| crystal | symmetry | system | method | cell volume per atom [Å³ per atom] | experiment |
|---|---|---|---|---|---|
| ScTeH | P-6m2 | - | PBEsol | 16.0 | - |
| NiCuSb2 | P-3m1 | +1% biaxial strain in the (11-20) plane | SCAN+rVV10 | 18.0 | unstrained NiCuSb2 (P-3m1): volume 18.26 Å³/atom (diffraction) |